fluorite-type barium chloride (uniaxial strain ∥ [001]: +0.5%) was studied in PBEsol, where its atomic volume equals 31.7 A^3/atom. When unstrained BaCl2 (Fm-3m) is measured, the volume is 32.95 Å³/atom (diffraction). GeSnSSe (Amm2) (at 6 GPa) was studied in vdW-DF, where its atomic volume equals 23.3 A^3/atom.